Simulation summary

## CoCuAl (F-43m, cubic)
PBEsol+DMFT results
largest lasting moment of a d shell in the paramagnet: 0.476 μB
largest instantaneous moment of a d shell: 1.487 μB

## Cs2ZnF5 (P4/mmm)
WC results
remark: doubtful: it includes the strain energy of another functional's geometry
formation energy: -2.30 eV per atom

## Sr<sub>4</sub>MgZnAs<sub>4</sub> (Cm, monoclinic)
HSE06 results
calculated band gap: 1.46 eV

## In4Ga3Sb7 (I-4m2), Ge substituting for Ga (site 2 of 2), 1 in 6
PET-MAD-S 1.6 (machine-learned potential) results
substitution energy: 0.87 eV

## La6NiSn2 (Fm-3m)
PET-OMat-S (machine-learned potential) results
volume: 31.4 Å³ per atom

## CuC4N6 (P42/mnm)
rev-vdW-DF2 results
largest spin moment on one atom: 0.637 μB
median energy of the optical transitions: 5.688 eV
experiment: CuC4N6 (Pnnm): ordered moment 1.05 μB (powder, for Cu)

## GaAlSb<sub>2</sub> (Pmn2<sub>1</sub>, orthorhombic), (100)-oriented surface, d<sub>slab</sub> = 4.3 Å
LAK results
electron affinity: 3.68 eV

## TaRh<sub>2</sub>Zn (I4/mmm, tetragonal)
HISS+SOC results
density of states within about 0.2 eV of the Fermi level: 0.237 states/eV per atom
mean Fermi velocity: 8.250 10⁵ m/s

## Zr<sub>5</sub>Ge<sub>4</sub> (P6<sub>3</sub>/mcm, hexagonal), point defect Mo<sub>Zr</sub> (8-fold site), 1-in-20 replacement
optB88-vdW results
density of states within about 0.4 eV of the Fermi level: 0.444 states/eV per atom

## Na2SiTeO6 (R3), neutral Te vacancy, 40-atom cell, from the pure elements
r2SCAN+D3(BJ) results
remark: doubtful: it includes the strain energy of another functional's geometry
formation energy: 12.53 eV

## MgTiNi<sub>2</sub>Sb<sub>2</sub> (I-42d, tetragonal), point defect Te<sub>Sb</sub>, dopant: Te, 12.5%
r²SCAN results
lattice constant a: 5.959 Å
lattice constant c: 11.94 Å
mean distance from the doped site to its 10 nearest neighbours: 2.839 Å
change in volume per atom: 0.270 %

## Cd<sub>3</sub>Zn<sub>3</sub>S<sub>4</sub>Se<sub>2</sub> (C2, monoclinic)
HSE06 results
formation energy: -0.84 eV per atom